Computed values

Crystal & Symmetry & System & Theory & Remark & Result & lab value \\
\hline
LaNbO$_4$ & I4$_1$/a & - & PET-OMat-S (machine-learned potential) & - & directionally averaged lattice thermal conductivity κ$_L$ at 300 K 3.199 W m-1 K-1; in-plane (⊥ c) lattice thermal conductivity at 300 K 3.471 W m-1 K-1; c-axis phonon thermal conductivity κ$_{ph}$ at T = 300 K 2.654 W m-1 K-1; mean phonon thermal conductivity κ$_{ph}$ at 300 K, excluding phonon-isotope scattering 3.200 W m-1 K-1 & - \\
half-Heusler ZrCoBi & - & under uniaxial strain of -2% in the [110] direction & PET-MAD-S 1.6 (machine-learned potential) & - & directionally averaged lattice thermal conductivity κ$_L$ at 300 K 15.50 W m-1 K-1; mean phonon thermal conductivity κ$_{ph}$ at 300 K, excluding phonon-isotope scattering 15.75 W m-1 K-1 & unstrained ZrCoBi (F-43m): thermal conductivity 9 W/(m K) (polycrystal, 295 K, less the electrons' part) \\
Mg$_5$ZnO$_6$ & P-3m1 & at a pressure of 5 GPa & PET-MAD-S 1.6+D3(BJ) (machine-learned potential) & - & directionally averaged lattice thermal conductivity κ$_L$ at 300 K 21.85 W m-1 K-1; in-plane (⊥ c) lattice thermal conductivity at 300 K 25.89 W m-1 K-1; c-axis phonon thermal conductivity κ$_{ph}$ at T = 300 K 13.78 W m-1 K-1; mean phonon thermal conductivity κ$_{ph}$ at 300 K, excluding phonon-isotope scattering 23.83 W m-1 K-1 & - \\
MgTe & R3m & under biaxial strain of -0.5% in the (0001) plane & PET-OMat-S (machine-learned potential) & - & directionally averaged lattice thermal conductivity κ$_L$ at 300 K 9.730 W m-1 K-1; in-plane (⊥ c) lattice thermal conductivity at 300 K 9.720 W m-1 K-1; c-axis phonon thermal conductivity κ$_{ph}$ at T = 300 K 9.751 W m-1 K-1; mean phonon thermal conductivity κ$_{ph}$ at 300 K, excluding phonon-isotope scattering 10.04 W m-1 K-1 & - \\
ScZnAlO$_4$ & R3m & under uniaxial strain of -1.2% in the [0001] direction & DFT-r2SCAN & - & directionally averaged lattice thermal conductivity κ$_L$ at 300 K 19.11 W m-1 K-1; in-plane (⊥ c) lattice thermal conductivity at 300 K 22.43 W m-1 K-1; c-axis phonon thermal conductivity κ$_{ph}$ at T = 300 K 12.47 W m-1 K-1; mean phonon thermal conductivity κ$_{ph}$ at 300 K, excluding phonon-isotope scattering 19.52 W m-1 K-1 & - \\
GaAl$_2$As$_3$ & I-4m2 & at a pressure of 1 GPa & PET-MAD-S 1.6+D3(BJ) (machine-learned potential) & - & directionally averaged lattice thermal conductivity κ$_L$ at 300 K 44.16 W m-1 K-1; in-plane (⊥ c) lattice thermal conductivity at 300 K 47.62 W m-1 K-1; mean phonon thermal conductivity κ$_{ph}$ at 300 K, excluding phonon-isotope scattering 44.65 W m-1 K-1 & - \\
zinc-blende GaSb & F-43m & under biaxial strain of +0.8% in the (111) plane & PET-OMat-S (machine-learned potential) & - & directionally averaged lattice thermal conductivity κ$_L$ at 300 K 23.80 W m-1 K-1; in-plane (⊥ c) lattice thermal conductivity at 300 K 23.56 W m-1 K-1; c-axis phonon thermal conductivity κ$_{ph}$ at T = 300 K 24.29 W m-1 K-1; mean phonon thermal conductivity κ$_{ph}$ at 300 K, excluding phonon-isotope scattering 24.29 W m-1 K-1 & unstrained GaSb (F-43m): thermal conductivity 40 W/(m K) (300 K); unstrained GaSb (cubic, F-43m): thermal conductivity 0.33 W/(cm K) (300 K) \\
ordered ZnS$_{0.25}$Se$_{0.75}$ & P-43m & - & PET-OMAD-S (machine-learned potential) & - & directionally averaged lattice thermal conductivity κ$_L$ at 300 K 15.60 W m-1 K-1; mean phonon thermal conductivity κ$_{ph}$ at 300 K, excluding phonon-isotope scattering 16.21 W m-1 K-1 & - \\
B3 MgSe & - & under biaxial strain of +0.75% in the (111) plane & DFT-PBEsol & - & directionally averaged lattice thermal conductivity κ$_L$ at 300 K 18.75 W m-1 K-1; in-plane (⊥ c) lattice thermal conductivity at 300 K 19.04 W m-1 K-1; c-axis phonon thermal conductivity κ$_{ph}$ at T = 300 K 18.18 W m-1 K-1; mean phonon thermal conductivity κ$_{ph}$ at 300 K, excluding phonon-isotope scattering 20.10 W m-1 K-1 & - \\
CdHg2Te3 & I-4m2 & - & DFT-PBEsol & doubtful: two programs disagree under PBEsol & directionally averaged lattice thermal conductivity κ$_L$ at 300 K 1.584 W m-1 K-1; in-plane (⊥ c) lattice thermal conductivity at 300 K 1.685 W m-1 K-1; c-axis phonon thermal conductivity κ$_{ph}$ at T = 300 K 1.383 W m-1 K-1; mean phonon thermal conductivity κ$_{ph}$ at 300 K, excluding phonon-isotope scattering 1.590 W m-1 K-1 & - \\
Al$_2$BAs$_3$ & P3m1 & at a pressure of 3 GPa & PET-OMat-S (machine-learned potential) & - & directionally averaged lattice thermal conductivity κ$_L$ at 300 K 32.01 W m-1 K-1; in-plane (⊥ c) lattice thermal conductivity at 300 K 34.89 W m-1 K-1; c-axis phonon thermal conductivity κ$_{ph}$ at T = 300 K 26.24 W m-1 K-1; mean phonon thermal conductivity κ$_{ph}$ at 300 K, excluding phonon-isotope scattering 32.18 W m-1 K-1 & - \\
Al$_3$B$_2$As$_5$ & I-4m2 & - & PET-MAD-S 1.6 (machine-learned potential) & - & directionally averaged lattice thermal conductivity κ$_L$ at 300 K 52.69 W m-1 K-1; in-plane (⊥ c) lattice thermal conductivity at 300 K 61.68 W m-1 K-1; mean phonon thermal conductivity κ$_{ph}$ at 300 K, excluding phonon-isotope scattering 53.63 W m-1 K-1 & - \\
LiMgAlO$_3$ & Imm2 & - & PET-OMat-S (machine-learned potential) & - & directionally averaged lattice thermal conductivity κ$_L$ at 300 K 17.67 W m-1 K-1; mean phonon thermal conductivity κ$_{ph}$ at 300 K, excluding phonon-isotope scattering 17.97 W m-1 K-1 & - \\
ordered K$_{0.5}$Na$_{0.5}$ZnP & P-3m1 & - & DFT-r2SCAN & - & directionally averaged lattice thermal conductivity κ$_L$ at 300 K 5.470 W m-1 K-1; in-plane (⊥ c) lattice thermal conductivity at 300 K 7.333 W m-1 K-1; c-axis phonon thermal conductivity κ$_{ph}$ at T = 300 K 1.744 W m-1 K-1; mean phonon thermal conductivity κ$_{ph}$ at 300 K, excluding phonon-isotope scattering 5.688 W m-1 K-1 & - \\
B3As2Sb & P3m1 & -2.25% biaxial strain in the (10-10) plane & PET-OMat-S (machine-learned potential) & - & directionally averaged lattice thermal conductivity κ$_L$ at 300 K 303.5 W m-1 K-1; in-plane (⊥ c) lattice thermal conductivity at 300 K 359.3 W m-1 K-1; c-axis phonon thermal conductivity κ$_{ph}$ at T = 300 K 192.0 W m-1 K-1; mean phonon thermal conductivity κ$_{ph}$ at 300 K, excluding phonon-isotope scattering 351.4 W m-1 K-1 & - \\
AlB$_5$N$_6$ & P3m1 & - & PET-OMat-S (machine-learned potential) & - & directionally averaged lattice thermal conductivity κ$_L$ at 300 K 183.2 W m-1 K-1; in-plane (⊥ c) lattice thermal conductivity at 300 K 233.4 W m-1 K-1; c-axis phonon thermal conductivity κ$_{ph}$ at T = 300 K 82.70 W m-1 K-1; mean phonon thermal conductivity κ$_{ph}$ at 300 K, excluding phonon-isotope scattering 225.8 W m-1 K-1 & - \\
B$_2$NP & P-4m2 & under biaxial strain of -2% in the (001) plane & PET-OMat-S (machine-learned potential) & - & directionally averaged lattice thermal conductivity κ$_L$ at 300 K 150.4 W m-1 K-1; in-plane (⊥ c) lattice thermal conductivity at 300 K 157.7 W m-1 K-1; c-axis phonon thermal conductivity κ$_{ph}$ at T = 300 K 135.6 W m-1 K-1; mean phonon thermal conductivity κ$_{ph}$ at 300 K, excluding phonon-isotope scattering 160.0 W m-1 K-1 & - \\
TlBiS$_2$ & R-3m & at a pressure of 2 GPa & PET-OMat-S (machine-learned potential) & doubtful & directionally averaged lattice thermal conductivity κ$_L$ at 300 K 1.443 W m-1 K-1; in-plane (⊥ c) lattice thermal conductivity at 300 K 1.527 W m-1 K-1; c-axis phonon thermal conductivity κ$_{ph}$ at T = 300 K 1.274 W m-1 K-1; mean phonon thermal conductivity κ$_{ph}$ at 300 K, excluding phonon-isotope scattering 1.444 W m-1 K-1 & TlBiS2 (R-3m) at ambient pressure: thermal conductivity 0.875 W/(m K) (300 K) \\
LaYO3 & P3m1 & -0.75% biaxial strain in the (0001) plane & PET-OMat-S (machine-learned potential) & - & directionally averaged lattice thermal conductivity κ$_L$ at 300 K 3.703 W m-1 K-1; in-plane (⊥ c) lattice thermal conductivity at 300 K 3.651 W m-1 K-1; c-axis phonon thermal conductivity κ$_{ph}$ at T = 300 K 3.808 W m-1 K-1; mean phonon thermal conductivity κ$_{ph}$ at 300 K, excluding phonon-isotope scattering 3.704 W m-1 K-1 & - \\
irarsite (IrAsS) & P2$_1$3 & - & PET-MAD-S 1.6 (machine-learned potential) & - & directionally averaged lattice thermal conductivity κ$_L$ at 300 K 34.05 W m-1 K-1; mean phonon thermal conductivity κ$_{ph}$ at 300 K, excluding phonon-isotope scattering 34.36 W m-1 K-1 & - \\
15R-ZnS & - & - & DFT-r2SCAN & - & directionally averaged lattice thermal conductivity κ$_L$ at 300 K 31.69 W m-1 K-1; in-plane (⊥ c) lattice thermal conductivity at 300 K 32.27 W m-1 K-1; mean phonon thermal conductivity κ$_{ph}$ at 300 K, excluding phonon-isotope scattering 35.15 W m-1 K-1 & ZnS (F-43m): thermal conductivity 18.6 W/(m K) (polycrystal, 99.99% dense, 300 K, steady-state longitudinal heat flow); ZnS (wurtzite, P63mc): thermal conductivity 27 W/(m K) (in the basal plane) \\
B$_2$AsP & R3m & superlattice with 1/1 periodicity & DFT-PBEsol & - & directionally averaged lattice thermal conductivity κ$_L$ at 300 K 363.6 W m-1 K-1; in-plane (⊥ c) lattice thermal conductivity at 300 K 406.4 W m-1 K-1; c-axis phonon thermal conductivity κ$_{ph}$ at T = 300 K 277.9 W m-1 K-1; mean phonon thermal conductivity κ$_{ph}$ at 300 K, excluding phonon-isotope scattering 388.5 W m-1 K-1 & - \\
MgZn3O4 & R-3m & - & DFT-r2SCAN & - & directionally averaged lattice thermal conductivity κ$_L$ at 300 K 7.070 W m-1 K-1; in-plane (⊥ c) lattice thermal conductivity at 300 K 7.750 W m-1 K-1; c-axis phonon thermal conductivity κ$_{ph}$ at T = 300 K 5.710 W m-1 K-1; mean phonon thermal conductivity κ$_{ph}$ at 300 K, excluding phonon-isotope scattering 7.182 W m-1 K-1 & - \\
AlSiP & P3m1 & under biaxial strain of -1.5% in the (0001) plane & PET-MAD-S 1.6+D3(BJ) (machine-learned potential) & - & directionally averaged lattice thermal conductivity κ$_L$ at 300 K 97.68 W m-1 K-1; in-plane (⊥ c) lattice thermal conductivity at 300 K 101.1 W m-1 K-1; c-axis phonon thermal conductivity κ$_{ph}$ at T = 300 K 90.75 W m-1 K-1; mean phonon thermal conductivity κ$_{ph}$ at 300 K, excluding phonon-isotope scattering 99.15 W m-1 K-1 & - \\
ordered CdAs$_{0.5}$P$_{1.5}$ & C2 & - & PET-MAD-S 1.6 (machine-learned potential) & - & directionally averaged lattice thermal conductivity κ$_L$ at 300 K 4.035 W m-1 K-1; mean phonon thermal conductivity κ$_{ph}$ at 300 K, excluding phonon-isotope scattering 4.086 W m-1 K-1 & - \\
CaAl$_2$C$_2$ & P-3m1 & at a pressure of 2 GPa & PET-OMat-S+D3(BJ) (machine-learned potential) & - & directionally averaged lattice thermal conductivity κ$_L$ at 300 K 31.62 W m-1 K-1; in-plane (⊥ c) lattice thermal conductivity at 300 K 36.74 W m-1 K-1; c-axis phonon thermal conductivity κ$_{ph}$ at T = 300 K 21.39 W m-1 K-1; mean phonon thermal conductivity κ$_{ph}$ at 300 K, excluding phonon-isotope scattering 32.51 W m-1 K-1 & - \\
1T-SnSe$_2$ & P-3m1 & under uniaxial strain of +2% in the [0001] direction & PET-MAD-S 1.6+D3(BJ) (machine-learned potential) & - & directionally averaged lattice thermal conductivity κ$_L$ at 300 K 5.270 W m-1 K-1; in-plane (⊥ c) lattice thermal conductivity at 300 K 7.549 W m-1 K-1; c-axis phonon thermal conductivity κ$_{ph}$ at T = 300 K 0.713 W m-1 K-1; mean phonon thermal conductivity κ$_{ph}$ at 300 K, excluding phonon-isotope scattering 5.355 W m-1 K-1 & unstrained SnSe2 (P-3m1): thermal conductivity 6.9 W/(m K) (single crystal, in the basal plane, 300 K, laser flash), thermal conductivity 0.9 W/(m K) (single crystal, along c, 300 K, laser flash) \\
InGaO$_3$ & R3c & under biaxial strain of +1.5% in the (0001) plane & PET-MAD-S 1.6 (machine-learned potential) & - & directionally averaged lattice thermal conductivity κ$_L$ at 300 K 9.109 W m-1 K-1; in-plane (⊥ c) lattice thermal conductivity at 300 K 8.895 W m-1 K-1; c-axis phonon thermal conductivity κ$_{ph}$ at T = 300 K 9.536 W m-1 K-1; mean phonon thermal conductivity κ$_{ph}$ at 300 K, excluding phonon-isotope scattering 9.132 W m-1 K-1 & - \\
Cu$_3$In$_2$GaO$_6$ & C2/m & - & DFT-PBEsol & doubtful & directionally averaged lattice thermal conductivity κ$_L$ at 300 K 15.90 W m-1 K-1; mean phonon thermal conductivity κ$_{ph}$ at 300 K, excluding phonon-isotope scattering 16.07 W m-1 K-1 & - \\
rock-salt BaSe & Fm-3m & - & PET-OMAD-S (machine-learned potential) & - & directionally averaged lattice thermal conductivity κ$_L$ at 300 K 6.178 W m-1 K-1; mean phonon thermal conductivity κ$_{ph}$ at 300 K, excluding phonon-isotope scattering 6.278 W m-1 K-1 & - \\
ZnTe & F-43m & at a pressure of 6 GPa & DFT-r2SCAN & doubtful & directionally averaged lattice thermal conductivity κ$_L$ at 300 K 21.34 W m-1 K-1; mean phonon thermal conductivity κ$_{ph}$ at 300 K, excluding phonon-isotope scattering 23.02 W m-1 K-1 & ZnTe (F-43m) at ambient pressure: thermal conductivity 18 W/(m K) (300 K) \\
ordered Mg$_{0.5}$Hg$_{0.5}$Se & P-4m2 & - & DFT-PBEsol & doubtful: two programs disagree under PBEsol & directionally averaged lattice thermal conductivity κ$_L$ at 300 K 1.820 W m-1 K-1; in-plane (⊥ c) lattice thermal conductivity at 300 K 2.050 W m-1 K-1; c-axis phonon thermal conductivity κ$_{ph}$ at T = 300 K 1.360 W m-1 K-1; mean phonon thermal conductivity κ$_{ph}$ at 300 K, excluding phonon-isotope scattering 1.840 W m-1 K-1 & - \\